Simulation summary

Compound & Symmetry & System & Theory & Remark & Volume [Å³ per atom] & measured \\
\hline
rutile platinum(IV) oxide & - & - & DFT (PBEsol) & doubtful & 10.8 & - \\
IrTe$_{2}$ (iridium ditelluride) & P-3m1 & - & DFT-LDA & - & 23.5 & IrTe2 (C2): volume = 23.77 Å³/atom (100 K, diffraction) \\
Pt$_{2}$S$_{2}$SeTe & Cm & - & PBE+D3(BJ) & - & 19.7 & - \\
B33 ZrNi & - & under an applied pressure of 15 GPa & EAM (force field) & doubtful: it relaxed to a cell whose proportions differ from the given one's by over 8% & 14.4 & ZrNi (Cmcm) at ambient pressure: volume = 16.65 Å³/atom (diffraction) \\
NaAg$_{2}$PS$_{4}$ & I-42m & -1.2% uniaxial strain parallel to [001] & MACE-MPA-0 (machine-learned potential) & - & 22.8 & - \\
WC-type tantalum mononitride & - & - & optB88-vdW & - & 10.9 & volume = 10.78 Å³/atom (diffraction) \\
AlB$_{3}$As$_{4}$ & Imm2 & under an applied pressure of 3 GPa & rev-vdW-DF2 & - & 15.6 & - \\
Pb$_{2}$ZrTiO$_{6}$ (lead zirconate titanate 50/50) & P4mm & - & SevenNet-l3i5+D3(BJ) (machine-learned potential) & - & 13.9 & - \\
K$_{5}$Cd$_{2}$As$_{3}$ & I4/mmm & - & r2SCAN meta-GGA & - & 30.1 & - \\
BaSrRu$_{2}$O$_{6}$ & Amm2 & - & DFT (PBE) & - & 13.0 & - \\
Re$_{3}$Co$_{3}$Pt$_{2}$ & P-6m2 & - & DFT-LDA & - & 12.9 & - \\
cubic gallium(III) phosphide & - & - & PET-OMat-S (machine-learned potential) & - & 20.9 & volume = 20.24 Å³/atom (diffraction) \\
PbMg$_{2}$SeTe$_{2}$ & Imm2 & - & r2SCAN meta-GGA & - & 35.4 & - \\
In$_{2}$AlNAs$_{2}$ & I-4m2 & - & DFT (PBE) & - & 22.5 & - \\
tellurium-I & - & - & PET-MAD-S 1.6+D3(BJ) (machine-learned potential) & - & 34.9 & volume = 33.77 Å³/atom (diffraction) \\
Pt$_{3}$PdSi$_{2}$ & Amm2 & +2% biaxial strain parallel to (010) & r2SCAN meta-GGA & - & 14.7 & - \\
RuAl (ruthenium monoaluminide) & P2$_{1}$3 & - & DFT-LDA & - & 13.5 & RuAl (Pm-3m): volume = 13.39 Å³/atom (diffraction) \\
Ti$_{4}$S$_{4}$SeTe$_{3}$ & Pm & - & PBE+D3(BJ) & - & 22.1 & - \\
TiNbN$_{2}$ & P4/mmm & +1% uniaxial strain parallel to [001] & DFT-LDA & - & 9.8 & - \\
YScN2 & P4/mmm & - & MACE-MPA-0 (machine-learned potential) & - & 13.3 & - \\
BeHgZn2Te4 & P-4m2 & Pmm2 order with 57% unlike pairs & PET-OMat-S+D3(BJ) (machine-learned potential) & - & 28.1 & - \\
HfSSe & P3m1 & - & optB88-vdW & - & 24.0 & - \\
Hf$_{2}$Mo$_{2}$N$_{3}$ & R3m & - & PET-OMat-S (machine-learned potential) & - & 12.3 & - \\
Sc4C3 & R-3m & - & DFT (PBEsol) & - & 15.6 & - \\